Calculated properties

HSE06 run on (100) Mg₂Ru₂P surface (#127), 12.0 Å slab finished: calculated band gap = 0.00 eV
HSE06 run on PdAu4In (C2/m), (100) surface, 8.7 Å film finished: calculated band gap = 0.00 eV
HSE06 run on (10-10) strontium telluride surface (#194), 4.0 Å slab finished: calculated band gap = 2.50 eV; vs experiment: bulk SrTe (Fm-3m): smallest direct gap 3.6 eV (optical spectroscopy)
HISS run on V4InC2Sb (P-6m2), (11-20) surface, 6.1 Å film finished: calculated band gap = 0.00 eV
PBEsol+DMFT run on SrNiF₄, film, in (010) orientation,, about 7 Å thick, orientation given in the ordered crystal's axes, with bromine in place of the outermost fluorine finished: calculated band gap = 5.38 eV
HSE06 run on PdZn5 (Cmmm) finished: calculated band gap = 0.00 eV
HSE06 run on (010) MnAlSi surface (#62), 4.5 Å slab finished: calculated band gap = 0.00 eV
HSE06 run on (100) potassium manganese chloride surface (#127), 6.9 Å slab (remark: not the ground state) finished: calculated band gap = 4.44 eV
LDA run on (100) LaRu₂Si₂N surface (#139), 10.2 Å slab finished: calculated band gap = 0.00 eV
HSE06 run on (010) Y₂ScAlO₆ surface (#14), 11.1 Å slab finished: calculated band gap = 4.98 eV
HSE06 run on Ti3Sb (I4/mcm), (101) surface, 9.3 Å film finished: calculated band gap = 0.00 eV; vs experiment: bulk Ti3Sb (A15, Pm-3n): band gap 0 eV (a metal, no gap)
HISS run on bismuth sulfobromide (#11), freestanding sheet, layer count 5 finished: calculated band gap = 2.40 eV; vs experiment: bulk BiSBr (Pnma): band gap 1.95 eV (experimental value quoted from Springer Materials)
HSEsol run on magnesium tungstate (#15), freestanding sheet, layer count 2 finished: calculated band gap = 5.56 eV; vs experiment: bulk MgWO4 (P2/c): band gap 4.95 eV (77 K, excitation threshold of thermally stimulated luminescence)
HSE06 run on (110) Y₂AuZn surface (#225), 10.0 Å slab finished: calculated band gap = 0.00 eV
r2SCAN+rVV10 run on WPtAu (#129) finished: calculated band gap = 0.00 eV
r2SCAN+SOC run on (100) PtIn₅ surface (#11), 8.3 Å slab finished: calculated band gap = 0.00 eV
SOGGA run on (010) ordered Cd₀.₇₅Zn₀.₂₅Te surface (#26), 15.6 Å slab finished: calculated band gap = 1.11 eV
r2SCAN+rVV10 run on (11-20) Sc₆TaO₁₂ surface (#148), 9.2 Å slab finished: calculated band gap = 3.78 eV
HSE06 run on cobalt (#191) finished: calculated band gap = 0.00 eV; vs experiment: Co (P63/mmc): band gap 0 eV (a metal, no gap)
HSE06 run on BaSrCdPBi (Cmc21), (010) surface, 17.0 Å film finished: calculated band gap = 0.25 eV
HSE06 run on Ti2Ni (I4/mmm), (110) surface, 12.6 Å film finished: calculated band gap = 0.00 eV
SOGGA run on (10-10) Mo₃Co₃Al₂ surface (#155), 6.0 Å slab finished: calculated band gap = 0.00 eV
HSE06 run on Ca2Au2AsSb (P3m1), (11-20) surface, 4.5 Å film finished: calculated band gap = 1.08 eV
HSE06 run on (110) Mg₄RhNi surface (#123), 4.4 Å slab finished: calculated band gap = 0.00 eV
EV93 run on L21 ErAu₂In finished: calculated band gap = 0.00 eV
r²SCAN run on (100) Ag₂CuSbTe₄ surface (#121), 15.5 Å slab finished: calculated band gap = 0.00 eV
HSE06@PBE run on Ga5NP4 (Imm2), (100) surface, 3.7 Å film finished: calculated band gap = 2.94 eV
HSEsol run on (010) TiAlV₂C₄ surface (#12), 7.4 Å slab finished: calculated band gap = 0.00 eV
r2SCAN+D3(BJ)-ATM run on ordered Hf₀.₈Zr₀.₂Se₁.₆Te₀.₄ (#8), freestanding sheet, layer count 2 finished: calculated band gap = 0.16 eV
LDA run on (010) Pb₃CdSeTe₃ surface (#8), 11.0 Å slab finished: calculated band gap = 0.51 eV
PBEsol run on Sr2Cu, (110) film, about 8 Å thick, with Pd for the outermost Cu finished: calculated band gap = 0.00 eV
SOGGA run on (100) Au₈ZnAl₂ surface (#2), 9.0 Å slab finished: calculated band gap = 0.00 eV